Ge3Hf3Zr2 (space group #193), substitutional In on the Ge site, 1/12 substitution by r²SCAN → lattice parameter along the a axis 8.039 Å, c lattice constant 5.588 Å, avg. dopant–NN distance (11 neighbors) 2.995 Å, volume change per atom 1.330 %
elemental silver (Ag) (space group #225), substitutional Ru, 1/27 substitution by r²SCAN → lattice parameter along the a axis 4.091 Å, avg. dopant–NN distance (12 neighbors) 2.867 Å, volume change per atom -0.860 %
Zr2TiSn2Se10 (space group P3m1), neutral Se vacancy (site 7 of 10), 45-atom cell, from the pure elements by r²SCAN (remark: doubtful: it includes the strain energy of another functional's geometry) → defect formation energy 1.36 eV
orthorhombic silicon diselenide (space group #72), substitutional vanadium on the Si site, 1/12 substitution by r2SCAN+D3(BJ)-ATM → total magnetic moment per cell 1 Bohr magnetons, largest local spin magnetic moment μ_spin 1.109 Bohr magnetons
S5Sc5Si (space group #12), substitutional Lu on the Sc site (site 1 of 3), 1/20 substitution by GGA-PBEsol → density of electronic states g(E) within roughly 0.4 eV on either side of the Fermi level 0.214 states/eV per atom
Ag5Pb2O6 (space group P-31m), neutral Ag vacancy (3-fold site), 26-atom cell, from the pure elements by PET-MAD-S 1.6 (machine-learned potential) → defect formation energy 0.52 eV
InNi6PdSbSn3 (space group #25) by PET-OMat-S (machine-learned potential) → incompressibility 118 GPa
Co2Ni3V4 (space group #42) by r²SCAN → Ni–neighbour distance averaged over the 12 closest atoms 2.517 Å
Cd6Se3Te4Zn (space group #8) by GGA-PBEsol → incompressibility 47 GPa
Mo5S7SeTe2 (space group #8), nanosheet, 1 ML by HISS (remark: doubtful) → IP 6.14 eV
ScAgGe (space group P-62m), (10-10) surface, 13.8 Å film by r²SCAN → density of electronic states g(E) within roughly 0.2 eV on either side of the Fermi level 0.380 states/eV per atom
Ba2GaSi3 (space group Fmmm), neutral Ga interstitial, 24-atom cell by HSE → density of electronic states g(E) within roughly 0.4 eV on either side of the Fermi level 0.433 states/eV per atom
Pd8Cd3Ga (space group P1) by GGA-PBEsol → ΔEf -0.40 eV per atom
4H-tin(IV) sulfide, substitutional Mo on the Sn site, 1/8 substitution by r2SCAN+rVV10 → lattice parameter along the a axis 3.659 Å, c lattice constant 11.80 Å, avg. dopant–NN distance (6 neighbors) 2.472 Å, volume change per atom -1.354 %
Te3V2 (space group #12), nanosheet, 1 ML by BEEF-vdW → E_vac − EF 4.81 eV
Hf6O (space group #162), neutral interstitial N, Hf-rich environment, 28 atoms per supercell by MACE-MPA-0 (machine-learned potential) → defect formation energy -3.66 eV
lead tetroxide (Pb3O4) (space group #55), substitutional Mg on the Pb site (site 1 of 2), 1/12 substitution by r²SCAN → lattice parameter along the a axis 6.744 Å, b 9.876 Å, c lattice constant 3.429 Å, avg. dopant–NN distance (6 neighbors) 2.183 Å, volume change per atom -4.289 %
Hf2Te3 (space group P21/m), (100) surface, 13.9 Å film by r2SCAN+SOC (remark: doubtful: it includes the strain energy of another functional's geometry) → γ_surf 0.56 J m⁻²
Al3GaN4 (space group #115), substitutional Hg on the Al site (site 2 of 2), 1/24 substitution by r2SCAN+D3(BJ) → total magnetic moment per cell 1 Bohr magnetons, largest local spin magnetic moment μ_spin 0.151 Bohr magnetons
ScPdAu4, (010) film, about 9 Å thick (on the ordered crystal's own axes), with Ag for the outermost Au by vdW-DF3-opt2 → E_vac − EF 4.65 eV
MgNiO7P2 (space group #5) by PBEsol+DMFT → maximum long-time d-shell magnetic moment in the paramagnetic phase 1.897 Bohr magnetons, max. d-shell μ_inst 1.924 Bohr magnetons
Sc2SrTe4 (space group #11) by r²SCAN → lattice parameter along the a axis 4.273 Å, b 14.67 Å, c lattice constant 7.292 Å
niobium trisulfide-I (space group #2) by LDA → calculated largest Eg near the Fermi energy 0.216 eV, calculated gap between the highest occupied and lowest unoccupied levels 0.216 eV [observed: band gap 1.0 eV (photoconduction edge)]
Sb5Sc6Se (space group #12) by r2SCAN+D3(BJ)-ATM → ΔEf -1.28 eV per atom
EuInZn (space group #44) by GGA-PBEsol → density of electronic states g(E) within roughly 0.4 eV on either side of the Fermi level 2.440 states/eV per atom, spin polarisation in the vicinity of the Fermi level 80.24 %, largest local spin magnetic moment μ_spin 6.812 Bohr magnetons, formation energy referenced to the Imma phases of EuIn2 and EuZn2 -16.52 meV atom⁻¹
Fe2Si3 (space group P-3m1) by r²SCAN → lattice parameter along the a axis 3.807 Å, c lattice constant 4.634 Å
Cu2Ge2U (space group #139), (100) face, thickness t = 4.0 Å by HSE → calculated bandgap energy 0.00 eV [observed: bulk Cu2Ge2U (ThCr2Si2 type, I4/mmm): band gap 0 eV (a metal, no gap)]
calcium tin oxide (CaSnO3), slab model of the (110) surface, film thickness ~12 Å, plane indexed on the ordered lattice, Sr replacing the outermost Ca atoms by HSE (remark: doubtful: the cells may differ in a second way, such as a distortion that only some of them made, so their differences needn't come from the stated change) → calculated bandgap energy 3.46 eV
Ni4O8Sr (space group #166), substitutional S on the O site (site 2 of 2), 1/16 substitution by GGA-PBEsol (remark: doubtful: the cells may differ in a second way, such as a distortion that only some of them made, so their differences needn't come from the stated change) → density of electronic states g(E) within roughly 0.4 eV on either side of the Fermi level 0.619 states/eV per atom, spin polarisation in the vicinity of the Fermi level 38.26 %, total magnetic moment per cell 3.433 Bohr magnetons, largest local spin magnetic moment μ_spin 1.012 Bohr magnetons
Cd4Te5Zn (space group #119), neutral Cd monovacancy (site 2 of 2), 30-atom simulation cell by r²SCAN (remark: doubtful: the moment doesn't fit the electron count, so bands are partly filled on this k-mesh) → total magnetic moment per cell 1.187 Bohr magnetons, largest local spin magnetic moment μ_spin 0.140 Bohr magnetons
HgMgSeTe (space group #25), neutral Te antisite on the Se site, pure-element reservoirs, 32-atom supercell by LDA (remark: doubtful: it includes the strain energy of another functional's geometry) → defect formation energy 0.27 eV
Cs3F3MoO3 (space group #146), substitutional Ta on the Mo site, 1/4 substitution by HISS → calculated largest Eg near the Fermi energy 3.723 eV, calculated gap between the highest occupied and lowest unoccupied levels 1.956 eV, total magnetic moment per cell 1 Bohr magnetons, largest local spin magnetic moment μ_spin 0.365 Bohr magnetons